Simulation summary

Ca2InGaN2 [P4mm, #99], neutral Ga vacancy, 24-atom cell | GGA-PBEsol | near-Fermi-level density of states (DOS, window half-width ≈ 0.4 eV): 0.327 states/eV per atom
AgSnMnTe3 [P2_1/m, #11], (100) slab, 15.1 Å film | PBEsol+DMFT | largest long-lived d-shell local moment in the paramagnetic state: 3.856 Bohr magnetons | maximum equal-time d-shell moment: 3.962 Bohr magnetons
YRuIrSi2 [I-4m2, #119], neutral Ru vacancy, 25-atom cell, from the pure elements | r²SCAN | defect formation energy: 2.3 eV
CaNi4Sn2 [I4/mcm, #140], (101) slab, 13.6 Å film | HSE (remark: doubtful: it includes the strain energy of another functional's geometry) | surface energy γ: 1.4 J/m²
Hf3AlN [Cmcm], Ca substituting for Hf (14-fold site), 5.56% Ca | GGA-PBEsol | near-Fermi-level density of states (DOS, window half-width ≈ 0.4 eV): 0.518 states/eV per atom
Pt5Ni3Si8 [Pm], neutral Si vacancy (site 6 of 8), 32-atom cell | vdW-DF3-opt2 | near-Fermi-level density of states (DOS, window half-width ≈ 0.4 eV): 0.268 states/eV per atom
Rb2KRhCl6 [P-3m1, #164] | GGA-PBEsol (remark: doubtful) | electron effective mass: 1.45 m0
NiAgCu2 [I4/mmm, #139], (100) slab, 5.6 Å film | HISS | computed band gap E_g: 0.0 eV
PbHfO3 [Ima2, #46], neutral O vacancy (2-fold site), 30-atom cell, from the pure elements | r²SCAN | defect formation energy: 5.5 eV
Mg2GeO4 [Fd-3m], C substituting for O, 1 in 32 | DD-r²SCANH | computed widest band gap in the vicinity of the Fermi level: 5.848 eV | computed energy gap between occupied and unoccupied states: 5.848 eV | total spin moment per cell: 2 Bohr magnetons | maximum atom-resolved spin moment: 0.880 Bohr magnetons; vs experiment: Mg2GeO4 (spinel, Fd-3m): optical gap = 5.1 eV (film, spectroscopic ellipsometry)
MgZn2Te3 [Cc], (010) surface, 6.6 Å film | HSE | average distance from each atom to its closest neighbor: 2.629 Å | extent of the slab's atomic coordinates along the surface normal: 4.681 Å | closest atom–atom distance: 2.586 Å
YRh2Ga2 [Cmme], Sn substituting for Ga (4-fold site), 1 in 12 | GGA-PBEsol | substitution energy E_sub: 0.3 eV
TaPt3S4Se4 [P3m1, #156], Te-for-S substitution (site 4 of 4), 1 in 12 | rVV10 | substitution energy E_sub: 1.1 eV
L12 Fe3Ga [Pm-3m, #221] | r²SCAN | a-axis length: 3.641 Å | theoretical density: 8.164 g/cm3 | average distance from each atom to its closest neighbor: 2.574 Å | mean interatomic distance between gallium and its 12 nearest neighbouring atoms: 2.574 Å; vs experiment: a = 3.701 Å (diffraction)
ordered Ta0.25Nb0.75C [Pm-3m, #221], neutral C vacancy (next to 6 Nb), 32-atom cell | r²SCAN | mean outward relaxation of the nearest neighbours around the defect: 0.115 Å | maximum host-atom displacement Δr_max: 0.115 Å
thortveitite-type In2Ge2O7, C-for-O substitution (site 2 of 3), 7.14% C | r²SCAN | total spin moment per cell: 2 Bohr magnetons | maximum atom-resolved spin moment: 1.030 Bohr magnetons
In3Ga3Al2P8 [Pm, #6], Hg-for-Ga substitution (site 1 of 3), 1 in 6 | GGA-PBEsol | computed widest band gap in the vicinity of the Fermi level: 0.784 eV | computed energy gap between occupied and unoccupied states: 0.000 eV
CdI2 [P-3m1, #164], two-dimensional structure, 1 layer | HISS+SOC | computed smallest direct gap: 3.797 eV; vs experiment: CdI2 (P63mc): smallest direct gap = 3.8 eV (at an unstated temperature, by optical reflectivity, on a single crystal)
thiospinel Lu2FeS4 | r²SCAN | near-Fermi-level density of states (DOS, window half-width ≈ 0.4 eV): 0.143 states/eV per atom | spin polarization near the Fermi level: -99.57 % | maximum atom-resolved spin moment: 3.485 Bohr magnetons
MnSnS4 [P2/m, #10], two-dimensional structure, 2 layers | rVV10 | net magnetic moment μ: 0.5 μB/atom
fergusonite YNbO4, Mn-for-Nb substitution, 1 in 4 | r²SCAN+rVV10 | total spin moment per cell: 2 Bohr magnetons | maximum atom-resolved spin moment: 1.607 Bohr magnetons
SrPtGa6 [P4/mmm, #123], neutral Pt vacancy, 32-atom cell | r²SCAN | mean outward relaxation of the nearest neighbours around the defect: -0.120 Å | maximum host-atom displacement Δr_max: 0.120 Å
ThNiAl [P31m, #157], Ge-for-Al substitution, 1 in 9 | HSE | near-Fermi-level density of states (DOS, window half-width ≈ 0.4 eV): 0.407 states/eV per atom
Rb2KTlI4 [P2/m, #10], neutral Tl vacancy, 32-atom cell | SOGGA | total spin moment per cell: 1.002 Bohr magnetons | maximum atom-resolved spin moment: 0.081 Bohr magnetons
h-BN [P6_3/mmc, #194], two-dimensional structure, 3 layers | r²SCAN | ionisation energy: 6.1 eV
MoCr [Cmmm, #65], (010) slab, 8.5 Å film | optB86b-vdW (remark: doubtful: it includes the strain energy of another functional's geometry) | surface energy γ: 3.1 J/m²
Hf4CoAg [P4/mmm, #123], (110) slab, 4.5 Å film | r²SCAN | near-Fermi-level density of states (DOS, window half-width ≈ 0.2 eV): 0.910 states/eV per atom | spin polarization near the Fermi level: 20.96 % | maximum atom-resolved spin moment: 0.964 Bohr magnetons
W4S4Te3Se [Cm] | r²SCAN+D3(BJ) | computed band gap E_g: 0.2 eV
YGaAl2 [P4/mmm, #123], neutral Al vacancy, 32-atom cell | HSE | near-Fermi-level density of states (DOS, window half-width ≈ 0.4 eV): 0.283 states/eV per atom
Hf2TlC MAX phase, Sn-for-Tl substitution, 1 in 8 | r²SCAN+SOC | substitution energy E_sub: -0.5 eV
Zr2Ti2Cr3N7 [R3m] | OFR2 | near-Fermi-level density of states (DOS, window half-width ≈ 0.4 eV): 0.297 states/eV per atom | spin polarization near the Fermi level: -20.70 % | maximum atom-resolved spin moment: 2.519 Bohr magnetons
SrSnS2 [Pmn21], (100) surface, 8.3 Å film | HSE | conduction band minimum below the vacuum level: 2.9 eV